First-principles data

B1 PbSe | DFT-PBEsol | lattice constant a 6.102 Å | density 8.368 g/cm³ | mean distance to the nearest neighbour 3.051 Å | mean distance from Se to its 6 nearest neighbours 3.051 Å [experiment: a = 6.13 Å (powder X-ray diffraction), density 8.1 g/cm³ (300 K)]
HfZrTa2Ge2 in I4mm | DFT (r2SCAN) | lattice constant a 3.864 Å | lattice constant c 14.80 Å | density 11.67 g/cm³ | mean distance to the nearest neighbour 2.768 Å | mean distance from Hf to its 5 nearest neighbours 2.798 Å
WSiO4 in I41md | DFT (r2SCAN) | lattice constant a 6.121 Å | lattice constant c 6.057 Å | density 8.077 g/cm³ | mean distance to the nearest neighbour 1.789 Å | mean distance from W to its 6 nearest neighbours 2.025 Å
sodium terbium selenide (NaTbSe2) in R-3m | DFT-PBEsol | lattice constant a 4.112 Å | lattice constant c 20.63 Å | density 5.605 g/cm³ | mean distance to the nearest neighbour 2.894 Å | mean distance from Tb to its 6 nearest neighbours 2.855 Å [experiment: a = 4.142, c = 20.8 Å (NaFeO2 type)]
Rh3Sn in Pm-3m | DFT (r2SCAN) | lattice constant a 3.929 Å | density 11.71 g/cm³ | mean distance to the nearest neighbour 2.778 Å | mean distance from Rh to its 12 nearest neighbours 2.778 Å
Ba-Sr-Ni-Sn compound BaSrNi2Sn2 in Cm, 1 + 1 superlattice | DFT (r2SCAN) (remark: doubtful) | lattice constant a 12.48 Å | mean distance from Ba to its nearest neighbour 2.975 Å
tetragonal SnO | r2SCAN+D3(BJ) | lattice constant a 3.800 Å | lattice constant c 4.769 Å | density 6.497 g/cm³ | mean distance to the nearest neighbour 2.221 Å | mean distance from Sn to its 4 nearest neighbours 2.221 Å [experiment: a = 3.79, c = 4.83 Å (romarchite), density 6.45 g/cm³ (tetragonal, 298 K)]
anatase TiO2 in I41/amd | hybrid DFT (HSE06) | lattice constant a 3.762 Å | lattice constant c 9.601 Å | density 3.903 g/cm³ | mean distance to the nearest neighbour 1.928 Å | mean distance from Ti to its 6 nearest neighbours 1.945 Å [experiment: a = 3.784, c = 9.507 Å (anatase), density 3.9 g/cm³ (anatase)]
Hf3GeN in Cmcm | DFT (r2SCAN) | lattice constant a 3.422 Å | lattice constant b 11.03 Å | lattice constant c 8.490 Å | density 12.89 g/cm³ | mean distance to the nearest neighbour 2.338 Å | mean distance from Ge to its 8 nearest neighbours 2.768 Å
nickel carbide (Ni3C) in R-3c | DFT (r2SCAN) | lattice constant a 4.557 Å | lattice constant c 12.84 Å | density 8.116 g/cm³ | mean distance to the nearest neighbour 1.871 Å | mean distance from Ni to its 2 nearest neighbours 1.871 Å [experiment: a = 4.583, c = 12.99 Å (trigonal); Ni3C (trigonal, R-3c): density 7.957 g/cm³]
CuPt-ordered In0.5Ga0.5As | hybrid DFT (HSE06) | lattice constant a 4.164 Å | lattice constant c 20.49 Å | density 5.414 g/cm³ | mean distance to the nearest neighbour 2.506 Å | mean distance from In to its 4 nearest neighbours 2.604 Å
EuCuSeF in P4/nmm | DFT-PBEsol | lattice constant a 3.957 Å | lattice constant c 8.636 Å | density 7.701 g/cm³ | mean distance to the nearest neighbour 2.477 Å | mean distance from Eu to its 4 nearest neighbours 2.464 Å [experiment: a = 4.057, c = 8.815 Å (diffraction)]
Nb-Au-Zn compound NbAu3Zn2 in P4/mmm | DFT (r2SCAN) | lattice constant a 2.986 Å | lattice constant c 10.95 Å | density 13.86 g/cm³ | mean distance to the nearest neighbour 2.769 Å | mean distance from Nb to its 12 nearest neighbours 2.916 Å
VPt in P4/mmm | DFT-PBEsol | lattice constant a 2.673 Å | lattice constant c 3.874 Å | density 14.76 g/cm³ | mean distance to the nearest neighbour 2.673 Å | mean distance from V to its 12 nearest neighbours 2.695 Å [experiment: a = 2.694, c = 3.88 Å (diffraction)]
VWC2 in Imm2 | DFT (r2SCAN) | lattice constant a 2.887 Å | lattice constant b 5.509 Å | lattice constant c 4.974 Å | density 10.87 g/cm³ | mean distance to the nearest neighbour 2.155 Å | mean distance from C to its 6 nearest neighbours 2.159 Å
indium bismuth arsenide (In2BiAs) in P-4m2 | DFT (r2SCAN) | lattice constant a 4.545 Å | lattice constant c 6.448 Å | density 6.404 g/cm³ | mean distance to the nearest neighbour 2.745 Å | mean distance from In to its 4 nearest neighbours 2.789 Å